Simulation summary

With DFT (LDA), we obtain for CuPt$_5$ [P4/mmm] a density of states within about 0.2 eV of the Fermi level of 1.438 states/eV per atom.
With DFT (LDA), we obtain for potassium fluoride [Fm$\bar{3}$m] a calculated band gap of 6.4 eV. Experimentally, it has a band gap of 10.9 eV.
Calculations on Ba5SnS6 [C2/m] with DFT-PBEsol yield an energy of formation of -1.8 eV/atom.
With DFT (LDA), we obtain for ordered Cd$_{0.5}$Zn$_{0.5}$S [P3m1] a mean electron mass of 0.15 m_e.
With DFT-PBEsol, we obtain for AgBiIn$_6$ [P4/mmm] a density of states within about 0.2 eV of the Fermi level of 0.418 states/eV per atom.
Calculations on GaNi$_4$SbZr$_2$ [P$\bar{3}$m1] with DFT-HSE06 yield a calculated band gap of 0.0 eV.
With PBEsol+SOC, we obtain for Li$_2$NbSe$_4$V [P$\bar{6}$m2] a mean electron mass of 0.99 m_e.
With DFT-PBEsol, we obtain for Au$_6$MgPd [I4/mmm] (-2.4% biaxial strain in the (001) plane, other dimensions held) a calculated band gap of 0.0 eV.